DFT results

According to r2SCAN+rVV10, USn₂F₈ (C2/m) has a Sn 5p orbital occupancy per atom of 0.7, a band center ε_5p − E_VBM of occupied Sn states of -5.67 eV, a F 2p orbital occupancy per atom of 5.5 and a band center ε_2p − E_VBM of occupied F states of -5.43 eV.

According to r²SCAN, Co₄Si₅ (P2₁/m) has a plasma frequency of 3.03 eV, a Fermi-surface rms average of v_F of 4.70 ×10⁵ m/s, a λ × ρ_0 of 25.9 ×10⁻¹⁶ Ω m², a lowest plasma frequency ω_p of 1.57 eV, a maximum Drude plasma frequency of 4.36 eV and a ρλ product along the best axis of 12.8 ×10⁻¹⁶ Ω m².

At the r²SCAN level, Y₃CAs (Cmcm) shows a mean Y Bader volume of 17.5 Å3, a mean C Bader volume of 21.3 Å3 and a mean As Bader volume of 34.5 Å3.

According to HSE, Li₃NpSb₂Se₆ (C2/m) has a computed E_g (direct) of 2.03 eV.

According to r²SCAN, Y₃Pd₂Au₃ (P6̄2m) has an Y 4d orbital occupancy per atom of 2.0, an occupied Y 4d band center relative to the Fermi level of -2.89 eV, a Pd 4d orbital occupancy per atom of 9.3, an occupied Pd 4d band center relative to the Fermi level of -3.52 eV, an Au 5d orbital occupancy per atom of 9.6 and an occupied Au 5d band center relative to the Fermi level of -4.89 eV.

At the r2SCAN+U shifted to the HSE06 gap level, LiNiPO4 (Cmcm) shows an index of refraction along a at a wavelength of 589 nm of 1.74, a refractive index along the b axis at 589 nm of 1.75 and a refractive index n in the crystallographic c direction at λ = 589 nm of 1.74. In the lab, LiNiPO4 (Pnma) shows a refractive index of 1.698 (single crystal, at 632.8 nm, least principal value, Brewster angle).

At the r²SCAN level, W₂RuB₂ (Immm) shows an abs(m_spin) on Ru (SOC) of 0.24 Bohr magnetons.

According to r²SCAN, ScNi₂Rh (P4/mmm) has an absorptive part of the interband relative permittivity at 3 eV of 22 and an absorptive part of the interband relative permittivity at 5 eV of 9.2.